tetragonal Mo5Si3 (space group I4/mcm) by PET-OMat-S (machine-learned potential) -> volume 14.4 Å³/atom; vs experimental value: volume 14.17 Å³/atom (diffraction)
Pb2LaNbO6 (space group Pmm2) by PBEsol -> longest distance from Pb to its first shell of neighbours 2.784 Å
MgTaNbO$_{6}$ (space group P4$_{2}$nm), (001) in-plane biaxial strain of +2.25% by PBEsol -> energy relative to the unstrained cell 10.68 meV/atom, mean in-plane stress, positive in tension 6.858 GPa
Ca$_{2}$SnO$_{4}$ (calcium orthostannate) (space group Pbam), uniaxial strain ε = -1% along [001] by HSE06@PBE -> calculated band gap 4.36 eV; vs experimental value: unstrained Ca2SnO4 (Pbam): band gap 5.05 eV
SnSi$_{3}$ (space group R3m) by PET-OMAD-S (machine-learned potential) -> volume 23.3 Å³/atom
TiInP$_{2}$ (space group P4/mmm), in the ScInP$_{2}$ lattice by PBEsol -> density of states within about 0.2 eV of the Fermi level 0.616 states/eV per atom, mean Fermi velocity 4.614 10⁵ m/s, largest spin moment on one atom 0.001 μB
TaNbW$_{2}$ (space group P2/m), (001) in-plane biaxial strain of -1% by PBEsol -> density of states within about 0.2 eV of the Fermi level 0.667 states/eV per atom, energy relative to the unstrained cell 3.339 meV/atom, mean in-plane stress, positive in tension -3.176 GPa
orthorhombic-I hafnium oxide by MACE-MPA-0 (machine-learned potential) -> volume 11.7 Å³/atom; vs experimental value: volume 11.04 Å³/atom (diffraction)